Simulation summary

Formula	Symmetry	System	measured	Method	Remark	Result
MgAgAlTe3	Cm	-	-	PET-MAD-S 1.6 (machine-learned potential)	-	lowest optical-branch frequency at the BZ center (negative for an imaginary mode) 38.14 cm^-1
BaAl2V2O8	P-3	-	-	PBEsol	-	volume 15.9 Å3/atom
monoclinic Pd3PtNi6	Cm	Cm configuration, 41% heteroatomic pairs	-	r2SCAN	-	net magnetic moment μ 0.63 μB per atom
rhombohedral ordered Sn0.5Ge0.5Se0.5Te0.5	R3m	[0001] axis strained uniaxially by +1%	-	HSE06	-	theoretical min. direct gap 0.598 eV
tetragonal Ru2Co2Ag	I4mm	-	-	PET-OMat-S (machine-learned potential)	without LO-TO splitting	highest optical phonon frequency at Γ 248 cm^-1
orthorhombic KNa2AsO4	I222	at the lattice parameters of KAg2AsO4	-	HSE06	-	theoretical energy gap 5.22 eV
HfSn2S4Se2	C2/m	-	-	PET-MAD-S 1.6+D3(BJ) (machine-learned potential)	-	B_0 32 GPa
monoclinic C6Cl2Sb2S4	P21/c	-	-	HSE06+D3(BJ)	-	theoretical energy gap 0.00 eV
tetragonal Ba2Ni2Pd2Sb3	I-4m2	at the lattice parameters of Ba2Pt2Pd2Sb3	-	PBEsol	-	near-Fermi-level density of states (DOS, window half-width ≈ 0.2 eV) 0.643 states/eV per atom; arithmetic mean of the Voigt and Reuss shear moduli 27.47 GPa; Young's modulus E in the Hill approximation 71.24 GPa; elastic stiffness coefficient c11 94.67 GPa; elastic stiffness coefficient c12 34.29 GPa; elastic stiffness coefficient c13 43.42 GPa
C18H12N4	P-1	at 1 GPa	-	MVS	doubtful	directionally averaged hole effective mass (harmonic mean) 0.732 m0
powellite (CaMoO4)	-	-	band gap 3.79 eV (tetragonal scheelite, powder, UV-vis diffuse reflectance)	HSE06@PBE	-	theoretical min. direct gap 5.234 eV
monoclinic Tl4HClBr2	P2/m	-	-	LDA	-	formation enthalpy -0.59 eV/atom